Compound  Symmetry  Theory  Remark  Theoretical band gap [eV]  expt.
Cu1 I3 Tl2  Pnnm  HSE06 hybrid DFT  -  2.50  -
Ag2 Hg1 S4 Sn1  I-42m  HSE06 hybrid DFT  -  0.95  Ag2 Hg1 S4 Sn1 (orthorhombic): band gap = 1.45 eV (77 K)
NaCeTi2O6  Pmn21  HSE06 hybrid DFT  -  1.93  -
Tc2Cl8F  C2/m  HSE06 hybrid DFT  -  0.15  -
CsBiF6  R-3  HSE06 hybrid DFT  -  5.40  -
N2 Tb4 Te3  Pnna  r2SCAN+rVV10  4f levels left out  1.75  -
Y1 Zn1 Zr1  Cmcm  r2SCAN meta-GGA  -  0.00  -
C8H18F6O6P2S2  R-3m  HSE06 hybrid DFT  -  6.82  -
Fr2AgF4  Cmce  HSE06 hybrid DFT  -  2.51  -
O6 Ru1 Sc1 Sr2  Fm-3m  HSE06 hybrid DFT  -  1.90  -
H3 Li1 O6 Se2  Pc  HSE06 hybrid DFT  -  5.86  optical gap = 4.9 eV (single crystal, 298 K, approximate value, optical absorption edge)
MgTaMn4  F-43m  r2SCAN meta-GGA  -  0.00  -
B1 Ba2 Cl1 N2  R-3m  HSE06 hybrid DFT  -  3.33  -
Ca1 Hg1 Pb1 Sr1  F-43m  HSE06 hybrid DFT  -  0.33  -
Cu1 Li3 Nb4 O12  P1  HSE06 hybrid DFT  -  2.61  -
Au1 Cl5 Fr2  I4mm  HSE06 hybrid DFT  -  1.74  -
C8H6O5Zn  C2/c  HSE06 hybrid DFT  -  4.05  -
Au1 In1 Pt2  Cmmm  HSE06 hybrid DFT  -  0.00  -
As2 Cs3 Ga1  P2_1/c  HSE06 hybrid DFT  -  1.50  -
C14H8N2O4  Pc  HSE06 hybrid DFT  -  3.75  -
K8CaTe6  I-42m  r2SCAN+rVV10  -  0.00  -
Br5 Cs1 Pu1 Rb2  Immm  r2SCAN+rVV10  -  0.00  -
Cd2 Rb2 Se4 U1  C2/m  HSE06 hybrid DFT  -  0.00  -
CaBi6O4(AsO4)4  P-1  HSE06 hybrid DFT  -  4.75  -
CsNbWO6  Imma  HSE06 hybrid DFT  -  4.08  CsNbWO6 (alloy, Fd-3m): band gap = 3.5 eV (diffuse reflectance)
CsRbNbI6  C2  HSE06 hybrid DFT  -  1.28  -
Sr(OH)2·H2O  Pmc21  GW (G₀W₀@r2SCAN)  -  7.91  -
Be1 I6 Li4  Cc  r2SCAN+rVV10  -  4.45  -
Cl6 Rb2 Rh1 Tl1  Fm-3m  HSE06 hybrid DFT  -  2.44  -
Cs1 Mo1 O8 S2  P-3  HSE06 hybrid DFT  -  3.95  -
Al1 Ga2 Mn1 Se6  C2/c  r2SCAN meta-GGA  -  0.00  -
Cr1 Nb1 O6 Ra2  Fm-3m  HSE06 hybrid DFT  -  3.65  -